DFT results

[vdW-DF] willemite-II silicon nitride: mean atomic volume = 10.0 A^3/atom [lab value: Si3N4 (P63/m): volume 10.39 Å³/atom (150 K, diffraction)]
[MACE-MPA-0 (machine-learned potential)] orthorhombic Hf1 N1 Zr1 (space group No. 65): heat of formation = -1.27 eV per atom
[DFT (PBEsol)] rhombohedral B1 Ge2 Nb1 (space group No. 160), at 15 GPa: density of electronic states g(E) within roughly 0.2 eV on either side of the Fermi level = 0.315 states/eV per atom, average Fermi velocity = 6.706 10⁵ m/s
[DFT (LDA)] rhombohedral Cd1 Mg3 S1 Se3 (space group No. 160) (remark: without LO-TO splitting): ω_max(Γ) = 326 cm-1
[WC] O3 P1 V1, atomically thin sheet (remark: doubtful): computed E_gap = 0.18 eV
[DFT (PBEsol)] rhombohedral scandium aluminate (ScAlO₃) (space group No. 161), +3% biaxial strain in the (0001) plane: lowest zone-centre optic mode frequency (negative when imaginary) = 222.8 cm-1, average electronic part of the relative permittivity = 4.338, zero-frequency electronic refractive index (directional average) = 2.083, refractive index difference ne − no = -0.086
[DFT (PBEsol)] orthorhombic Co1 Cu1 Ni1 (space group No. 44), +1.5% biaxial strain in the (100) plane: a = 2.435 Å, b-axis lattice constant = 3.573 Å, c-axis length = 7.524 Å, mass per unit volume = 9.192 g cm⁻³, mean nearest-neighbor separation = 2.435 Å, shortest Cu–X distance (X in the first shell) = 2.435 Å
[DFT (PBEsol)] hexagonal As2 Mo1 Nb1 (space group No. 187), +1.2% shear strain between [1-100] and [11-20]: density of electronic states g(E) within roughly 0.2 eV on either side of the Fermi level = 0.705 states/eV per atom, energy relative to the unstrained structure = 0.480 meV per atom, shear stress τ = 0.796 GPa
[DFT (PBE)] PdPt2 (space group Immm): density of electronic states g(E) within roughly 0.2 eV on either side of the Fermi level = 1.830 states/eV per atom, average Fermi velocity = 3.257 10⁵ m/s
[revPBE] monoclinic O8 Ti3 Zr1 (space group No. 8), -3% biaxial strain in the (100) plane, other dimensions held (remark: doubtful): directionally averaged hole effective mass (harmonic mean) = 2.453 mₑ
[GFN1-xTB (tight binding)] trigonal Ge7 Si1 (space group No. 156), -3% uniaxial strain along [0001] (remark: without LO-TO splitting): ω_max(Γ) = 331 cm-1
[DFT (PBEsol)] trigonal Au1 In1 Sb2 (space group No. 156): mean atomic volume = 31.0 A^3/atom
[PW91] SrLaCoO4 (space group Cmcm) (remark: doubtful): largest single-site spin moment (m_max) = 1.481 Bohr magnetons
[DFT (PBE)] A-type yttrium oxide, at 2.5 GPa: static εr = 20.0 [lab value: Y2O3 (Ia-3) at ambient pressure: static permittivity 15 (approximate value)]
[DFT (LDA)] monoclinic In2 N5 Sc2 Y1 (space group No. 12): computed E_gap = 1.31 eV
[hybrid DFT (HSE06)] tungsten diselenide (WSe₂), atomically thin sheet, +1% biaxial strain in its plane: computed direct band gap = 2.029 eV